{"formula": "monoclinic ordered YScHf₀.₅Zr₀.₅O₅", "sg": "Cm", "xc": "SevenNet-0 (machine-learned potential)", "atomic volume [Å^3/atom]": 14.9}
{"formula": "orthorhombic PtIrO₄", "sg": "Pmmm", "xc": "MACE-MPA-0 (machine-learned potential)", "atomic volume [Å^3/atom]": 11.2}
{"formula": "orthorhombic TaLaO₄", "sg": "Cmc2₁", "xc": "MACE-MPA-0 (machine-learned potential)", "atomic volume [Å^3/atom]": 14.1, "observed": "volume 13.72 Å³/atom (diffraction)"}
{"formula": "rhombohedral Nb₂Zr₂Sr₂BaO₁₂", "sg": "R3m", "xc": "SevenNet-l3i5 (machine-learned potential)", "atomic volume [Å^3/atom]": 14.8}